Simulation summary

Compound & Symmetry & Case & Functional & Remark & Result & measured \\
\hline
Tl3TaS3Se & R3m & In substituting for Tl, 1 in 12 & HSE06 & - & cell length a 10.99 Å; cell parameter along the c axis 7.023 Å; volume change per atom 0.311 % & - \\
La₂WMoC₃ & Cm & - & r2SCAN & - & cell length a 12.51 Å; length of lattice vector b 3.460 Å; cell parameter along the c axis 6.012 Å; lattice angle β of the conventional cell 117.2 ° & - \\
TaTi₇Si₇Ge & Pm & - & PBEsol & - & cell length a 4.235 Å; length of lattice vector b 3.606 Å; cell parameter along the c axis 15.14 Å & - \\
D019 MoIr₃ & - & Sr_Mo center, on 1 of 6 sublattice sites & r2SCAN & - & cell length a 5.544 Å; cell parameter along the c axis 4.447 Å; avg. dopant–NN distance (12 neighbors) 2.846 Å; volume change per atom 2.876 % & - \\
RbCuO & I4/mmm & - & r2SCAN & - & cell length a 9.474 Å; cell parameter along the c axis 5.824 Å & a = 9.541, c = 5.812 Å (diffraction) \\
MgCd6SeTe6 & R3m & - & r2SCAN & - & cell length a 4.579 Å; cell parameter along the c axis 78.58 Å & - \\
AuCu₄Sn & F4̄3m & Si_Sn center, on 1 of 4 sublattice sites & r2SCAN & doubtful: a label or description may not fit the structure that was computed & cell length a 6.967 Å & - \\
La2O & P4/mmm & P substituting for O, 1 in 8 & r2SCAN & - & cell length a 3.768 Å; cell parameter along the c axis 5.182 Å; avg. dopant–NN distance (6 neighbors) 2.849 Å; volume change per atom 6.233 % & - \\
orthorhombic MoO₃ & - & Fe_Mo center, x_Fe = 12.5% & r2SCAN+rVV10 & - & cell length a 13.63 Å; length of lattice vector b 3.659 Å; cell parameter along the c axis 3.910 Å; avg. dopant–NN distance (4 neighbors) 1.772 Å; volume change per atom -1.426 % & - \\
Co2B & I4/mcm & Si substituting for Co, 6.25% Si & PBEsol & - & cell length a 4.931 Å; cell parameter along the c axis 4.144 Å; avg. dopant–NN distance (15 neighbors) 2.442 Å; volume change per atom 0.214 % & - \\
Mg₂Zn₃SSe₄ & R3m & - & r2SCAN & - & cell length a 4.036 Å; cell parameter along the c axis 49.81 Å & - \\
Cd₂Hg₂SeTe₃ & Pm & Ag_Cd center (next to 1 Se and 3 Te), on 1 of 8 sublattice sites & r2SCAN & - & cell length a 7.921 Å; length of lattice vector b 4.536 Å; cell parameter along the c axis 7.918 Å; avg. dopant–NN distance (4 neighbors) 2.737 Å; volume change per atom -0.904 % & - \\
Ba₄ScPb₃O₁₂ & Im3̄m & - & r2SCAN & - & cell length a 8.529 Å & - \\
In5GaAs2Sb4 & Pm & - & r2SCAN & - & cell length a 7.125 Å; length of lattice vector b 4.089 Å; cell parameter along the c axis 10.59 Å & - \\
ScCd3InO6 & R3m & Au substituting for Cd (site 2 of 3), 1 in 12 & r2SCAN & - & cell length a 3.493 Å; cell parameter along the c axis 45.52 Å; avg. dopant–NN distance (4 neighbors) 2.245 Å; volume change per atom -0.447 % & - \\
VPd₂Ag & P4/mmm & - & r2SCAN & - & cell length a 2.770 Å; cell parameter along the c axis 7.810 Å & - \\
AuAgIn₄ & P4/mmm & - & r2SCAN & - & cell length a 4.649 Å; cell parameter along the c axis 6.623 Å & - \\
LaYAgCu & P4mm & Zn_Cu center, on 1 of 8 sublattice sites & r2SCAN & - & cell length a 3.607 Å; cell parameter along the c axis 7.410 Å; avg. dopant–NN distance (13 neighbors) 3.292 Å; volume change per atom 0.477 % & - \\
1T-TaS2 & P-3m1 & - & r2SCAN+D3(BJ) & - & cell length a 3.362 Å; cell parameter along the c axis 5.921 Å & a = 3.365, c = 5.853 Å (1T, subcell, modified by charge density waves) \\
SrRu2SiP & I4mm & - & r2SCAN & - & cell length a 4.141 Å; cell parameter along the c axis 10.51 Å; density ρ 6.430 g/cm3; ⟨dNN⟩ 2.524 Å; smallest interatomic separation 2.321 Å & - \\
PtNi2 & - & (001) film, about 11 Å thick & PBEsol & - & cell length a 3.631 Å; length of lattice vector b 3.631 Å; ⟨dNN⟩ 2.499 Å; vertical height h between the lowest and highest atoms 9.033 Å & - \\
Cs₂ZnPo₂ & C2/c & K_Cs center, on 1 of 12 sublattice sites & r2SCAN & - & cell length a 10.87 Å; length of lattice vector b 15.56 Å; cell parameter along the c axis 7.374 Å; avg. dopant–NN distance (8 neighbors) 3.824 Å; volume change per atom -1.202 % & - \\
W2SeTe3 & - & sheet & r2SCAN & - & cell length a 3.497 Å; length of lattice vector b 6.051 Å; vertical height h between the lowest and highest atoms 3.671 Å & - \\
Sc4Pt2PdCu & R-3m & Ga substituting for Pt, 1 in 8 & r2SCAN & - & cell length a 4.632 Å; cell parameter along the c axis 22.72 Å; avg. dopant–NN distance (8 neighbors) 2.873 Å; volume change per atom 0.357 % & - \\